Ba6SrCa2Zn3 [Cmm2, No. 35], -1.5% isotropic strain within the (001) plane
functional: DFT-HSE06
calculated energy band gap: 0.00 eV

KNaYScSe4 [P2/m]
functional: rev-vdW-DF2
calculated energy band gap: 1.49 eV

NbAs (niobium arsenide) [I41md, No. 109], +1.2% isotropic strain within the (100) plane
functional: DFT-HSE06
calculated energy band gap: 0.00 eV
measured: unstrained NbAs (I41md): band gap = 0 eV (metallic, no gap)

HfThBr8 [I-4m2, No. 119], at the lattice parameters of HfThCl8
functional: DFT-HSE06
calculated energy band gap: 3.56 eV

cubic perovskite strontium metasilicate, +3% uniaxial strain parallel to [110]
functional: DFT-HSE06
calculated energy band gap: 4.29 eV

Ba3SrCa4Sn4 [Pm, No. 6]
functional: WC
calculated energy band gap: 0.26 eV

SrCuNiZn2 [Cmcm, No. 63]
functional: DFT-PBEsol
calculated energy band gap: 0.00 eV

Y2ScGaN4 [Pmmm, No. 47]
functional: DFT-r2SCAN
calculated energy band gap: 0.86 eV

Ga2AlP3 [I-4m2], at 6 GPa
functional: M08-HX
calculated energy band gap: 3.94 eV

Hf2PtS6 [P-3m1, No. 164]
functional: TASK
calculated energy band gap: 1.50 eV

In2AlNAs2 [I-4m2, No. 119], +1% isotropic strain within the (001) plane
functional: DFT-HSE06
calculated energy band gap: 0.19 eV

RhRu [Pm-3m]
functional: rVV10
calculated energy band gap: 0.00 eV